Simulation summary

Ag<sub>3</sub>Sc<sub>2</sub>InSe<sub>6</sub> (space group C2/m) | DFT-HSE06 | density 5.094 g/cm³ | mean distance to the nearest neighbour 2.537 Å | lattice constant a 6.936 Å | lattice constant b 12.01 Å | lattice constant c 8.178 Å | β of the conventional cell 106.5 °
2H-tungsten(IV) selenide | DFT (LDA) | volume 20 Å³/atom; vs lab value: volume 20.26 Å³/atom (diffraction)
rutile lead(IV) oxide | DFT-HSE06 | volume 14 Å³/atom; vs lab value: volume 13.87 Å³/atom (diffraction)
ScFeB<sub>2</sub>O<sub>6</sub> (space group R-3) | DFT-HSE06 (remark: not the ground state) | lowest optical phonon at the zone centre (negative if imaginary) 209.4 cm⁻¹
niobium subcarbide (space group P-3m1), biaxial ε<sub>∥</sub> = +2.4%, (10-10) plane | DFT-PBEsol (remark: without LO-TO splitting) | top optical phonon 673 cm-1
calcium pyrotantalate (space group Fd-3m), uniaxial [111] strain of -4.5% | MS0 | volume 13 Å³/atom; vs lab value: unstrained Ca2Ta2O7 (Fd-3m): volume 12.67 Å³/atom (diffraction)
InGa<sub>2</sub>PAs<sub>2</sub> (space group I-4m2) | DFT-r2SCAN | volume 24 Å³/atom
SrZrP<sub>2</sub>O<sub>8</sub> (space group C2/m) | DFT-HSE06 | volume 14 Å³/atom
SrAg<sub>2</sub>S<sub>2</sub> (space group P-3m1) | PET-OMAD-S (machine-learned potential) | volume 21 Å³/atom
VNbMo4 (space group P-3m1) | HSEsol | lowest optical phonon at the zone centre (negative if imaginary) 199.8 cm⁻¹
Sr2RuN2 (space group I4/mmm) | DFT (LDA) | shear modulus (Hill average) 36.36 GPa | Young's modulus (Hill average) 95.43 GPa | elastic constant C11 105.2 GPa | elastic constant C12 80.26 GPa | elastic constant C13 49.55 GPa | elastic constant C33 207.0 GPa
Nb<sub>2</sub>Mn<sub>3</sub>Si (space group R-3m) | DFT-PBEsol | volume 13 Å³/atom